## cubic ordered Hf0.75Zr0.25O2 in No. 215
r²SCAN results
CBM effective mass: 1.04 mₑ

## SrAl4O7 in C2/c, -3.6% uniaxial strain along [100]
GGA-PBEsol results
longest center-to-vertex distance in the O coordination polyhedron: 1.811 angstrom
mean lateral strain ε_lat: 1.001 %

## monoclinic ordered Mo0.2W0.8 in No. 12
DFT-LDA results
N(E) within ~0.2 eV of E_F: 0.510 states/eV per atom

## monoclinic SnPbSi4Ge6 in No. 6, (010)-plane biaxial strain: -4.5%
LAK results
N(E) within ~0.4 eV of E_F: 0.034 states/eV per atom

## rhombohedral GaAlO3 in No. 148
DFT-LDA results
cell volume per atom: 9 A^3/atom

## rhombohedral MgFeO3 in No. 148
GGA-PBEsol results
remark: doubtful: the average over energy may be far from the value at the Fermi level itself, and can even change the other way
N(E) within ~0.2 eV of E_F: 0.585 states/eV per atom

## hexagonal MoVS4 in No. 187
rev-vdW-DF2 results
N(E) within ~0.2 eV of E_F: 0.335 states/eV per atom
DOS spin polarization near E_F: -34.05 %
highest spin magnetic moment among all atomic sites: 0.671 Bohr magnetons

## hexagonal B2NSb in No. 187
r2SCAN+rVV10 results
cell volume per atom: 16 A^3/atom

## NiAs-type NbS
CHGNet 0.3.0 (machine-learned potential) results
remark: without LO-TO splitting
maximum zone-center phonon frequency (no LO-TO splitting): 261 cm-1

## TaNbC2 in P3m1
RPBE results
calculated band-gap energy: 0.0 eV

## Ga6AlP2As5 in R3m
r²SCAN results
orientationally averaged effective hole mass (harmonic average): 0.186 mₑ

## cubic Pd in No. 225
SCAN results
compression modulus: 200 GPa
lab value: bulk modulus = 176 GPa (cast)

## orthorhombic InGa2Sb3 in No. 44
DFT-LDA results
compression modulus: 52 GPa

## hexagonal Lu3Sc5S in No. 189
r²SCAN results
E_f: -0.4 eV/atom

## α-LiAlO2 in No. 166
GGA-PBE results
cell volume per atom: 8 A^3/atom
lab value: LiAlO2 (P41212): volume = 10.43 Å³/atom (345 K, diffraction)

## tetragonal Mg5ZnSe6 in No. 123
GGA-PBEsol results
cell volume per atom: 20 A^3/atom

## Mo3VS7Se in Cm, at 6 GPa
PBE+D3(BJ) results
unit cell dimension a: 23.40 angstrom
lattice parameter b: 3.112 angstrom
cell parameter along the c axis: 5.391 angstrom
crystallographic density D_x: 5.582 g/cm3
mean NN distance: 2.361 angstrom
min. Se–1NN distance: 2.437 angstrom

## trigonal ordered CdSe0.5Te0.5 in No. 156
PET-OMat-S (machine-learned potential) results
softest optical mode frequency at q = 0 (negative if unstable): 31.95 cm-1

## orthorhombic PtNiSi2 in No. 31, +2.25% strain along [010], no Poisson relaxation
GGA-PBE results
mean NN distance: 2.378 angstrom
min. Ni–1NN distance: 2.379 angstrom
longest center-to-vertex distance in the Ni coordination polyhedron: 2.873 angstrom

## hexagonal ordered Hg0.5Zn0.5S in No. 186
DFT-LDA results
compression modulus: 73 GPa

## rutile-type ZrO2
PBE0@PBE results
calculated band-gap energy: 6.3 eV
lab value: ZrO2 (P21/c): band gap = 5.5 eV

## trigonal LiCaGaAs2 in No. 156, (0001)-plane biaxial strain: -2.4%
PBE+D3 results
cell volume per atom: 20 A^3/atom

## tetragonal LaYSc2O6 in No. 123
revPBE results
remark: doubtful: it includes the strain energy of another functional's geometry
E_f: -3.1 eV/atom

## trigonal AgCu5Sn6 in No. 164
r²SCAN results
N(E) within ~0.4 eV of E_F: 0.315 states/eV per atom